First-principles data

formula & space group & system & theory & result & measured \\
\hline
WMo2S4Se2 & P3m1 & As substituting for Se (next to 3 Mo), 1 in 8 & rev-vdW-DF2 & lattice constant a 3.225 Å; lattice constant c 18.51 Å; mean distance from the doped site to its 3 nearest neighbours 2.549 Å; change in volume per atom -0.930 % & - \\
PtNi3Si8 & P4/mmm & Pd substituting for Ni (site 1 of 2), 1 in 6 & GGA-PBE & lattice constant a 3.972 Å; lattice constant c 11.05 Å; mean distance from the doped site to its 8 nearest neighbours 2.489 Å; change in volume per atom 2.572 % & - \\
Fe1 Ga1 Lu1 O4 & Cm & - & GGA-PBE & lattice constant a 5.927 Å; lattice constant b 3.421 Å; lattice constant c 8.743 Å; density 7.009 g/cm³; mean distance to the nearest neighbour 2.006 Å; mean distance from Ga to its 5 nearest neighbours 1.972 Å & - \\
ordered WSe$_{0.5}$Te$_{1.5}$ & Pm & bismuth dopant on a tellurium site ($\mathrm{Bi_{Te}}$) (site 1 of 6), sublattice concentration 1/12 & PBE+D3(BJ) & lattice constant a 6.307 Å; lattice constant b 3.401 Å; lattice constant c 13.31 Å; mean distance from the doped site to its 3 nearest neighbours 2.937 Å; change in volume per atom -0.395 % & - \\
YAlO3 & R-3c & - & GGA-PBE & lattice constant a 5.306 Å; lattice constant c 12.76 Å; density 5.250 g/cm³; mean distance to the nearest neighbour 1.976 Å; shortest distance between two atoms 1.908 Å & YAlO3 (perovskite, Pnma): density = 5.35 g/cm³ (from unit-cell volume) \\
ordered Cs$_{0.25}$K$_{0.75}$ & P4/mmm & - & GGA-PBEsol & lattice constant a 5.349 Å; lattice constant c 10.96 Å; density 1.325 g/cm³; mean distance to the nearest neighbour 4.582 Å; mean distance from K to its 8 nearest neighbours 4.610 Å & - \\
Mn2 P2 Pt1 Ru1 & Pmn2$_1$ & - & GGA-PBEsol & lattice constant a 3.631 Å; lattice constant b 6.099 Å; lattice constant c 7.083 Å & - \\
ordered Ge$_{0.25}$Si$_{0.75}$ & P$\bar{6}$m2 & arsenic dopant on a silicon site ($\mathrm{As_{Si}}$) (next to 1 Ge and 3 Si), sublattice concentration 1/24 & GGA-PBEsol & lattice constant a 3.887 Å; lattice constant c 12.73 Å; mean distance from the doped site to its 4 nearest neighbours 2.458 Å; change in volume per atom 0.347 % & - \\
ordered Sn$_{0.1}$Si$_{0.4}$Ge$_{0.5}$ & I$\bar{4}$m2 & - & r²SCAN & lattice constant a 3.994 Å; lattice constant c 28.40 Å & - \\
Mo1 Se1 Te1 & R3m & phosphorus dopant on a tellurium site ($\mathrm{P_{Te}}$), sublattice concentration 1/16 & r2SCAN+D3(BJ) & lattice constant a 3.418 Å; lattice constant c 20.08 Å; mean distance from the doped site to its 3 nearest neighbours 2.411 Å; change in volume per atom -1.153 % & - \\
Cu2 Ni1 Pt1 & Cm & - & GGA-PBEsol & lattice constant a 8.474 Å; lattice constant b 2.648 Å; lattice constant c 4.422 Å; density 13.00 g/cm³; mean distance to the nearest neighbour 2.535 Å; β of the conventional cell 101.3 ° & - \\
TiTaCN & R3m & F substituting for C, 1 in 7 & r²SCAN & lattice constant a 3.097 Å; lattice constant c 15.23 Å; mean distance from the doped site to its 6 nearest neighbours 2.409 Å; change in volume per atom 1.377 % & - \\
Ge1 N4 Si1 Sn1 & Pm & aluminum dopant on a tin site ($\mathrm{Al_{Sn}}$) (site 1 of 2), sublattice concentration 1/4 & GGA-PBE & lattice constant a 7.989 Å; lattice constant b 3.122 Å; lattice constant c 8.238 Å; mean distance from the doped site to its 4 nearest neighbours 1.839 Å; change in volume per atom -1.674 % & - \\
B1 La1 N2 & P$\bar{1}$ & - & GGA-PBEsol & lattice constant a 6.557 Å; lattice constant b 6.834 Å; lattice constant c 7.761 Å & a = 6.613, b = 6.87, c = 7.798 Å (diffraction, on the paper's own axes) \\
ScTaO$_4$ (scandium orthotantalate) & Pc & - & GGA-PBEsol & lattice constant a 5.011 Å; lattice constant b 5.074 Å; lattice constant c 5.140 Å; density 7.464 g/cm³; mean distance to the nearest neighbour 1.998 Å; β of the conventional cell 99.27 ° & - \\
Ir1 V1 & - & (110)-oriented slab, roughly 8 angstroms thick & GGA-PBEsol & lattice constant a 3.639 Å; lattice constant b 3.847 Å; mean distance to the nearest neighbour 2.593 Å; height between the outermost atoms 5.643 Å & - \\